We ran r2SCAN on tetragonal ZrCuGe (No. 139) and found that its formation energy from the elements is -0.65 eV/atom. We ran rVV10 on UAsSe (P4/nmm) and found that its total magnetic moment per atom is 0.83 μB/atom. In the lab, it shows a saturation moment per atom of 0.43 μB (4.2 K, spontaneous moment from easy-axis magnetisation). We ran optB86b-vdW on trigonal TiW3S7Te (No. 156) and found that its formation energy from the elements is -0.92 eV/atom. We ran r2SCAN on orthorhombic SrZrO3 (No. 63) (at a pressure of 2.5 GPa) and found that its average volume per atom is 13.8 Å3/atom. In the lab, SrZrO3 (Pnma) at ambient pressure shows a volume of 13.79 Å³/atom (diffraction). When tetragonal Cu2Ge (No. 129) is calculated with SevenNet-l3i5 (machine-learned potential), the average volume per atom is 14.0 Å3/atom. When tetragonal Ba2VInAl2S8 (No. 111) is calculated with PBEsol, the C44 is 11.78 GPa, the maximum site-projected spin moment is 1.703 μB, the Voigt-Reuss-Hill Poisson ratio ν_VRH is 0.296, the v_L (polycrystal) is 3.989 km s⁻¹, the v_t (polycrystal) is 2.145 km s⁻¹ and the Debye temperature from elastic constants is 241.0 K. We ran HSE06 on Ba2Pd3O5 (Cmmm) (at 15 GPa) (remark: doubtful) and found that its calculated band-gap energy is 0.70 eV. We ran r2SCAN+D3(BJ) on triclinic C6H8N3S5Re (No. 2) and found that its calculated E_g (direct) is 1.705 eV.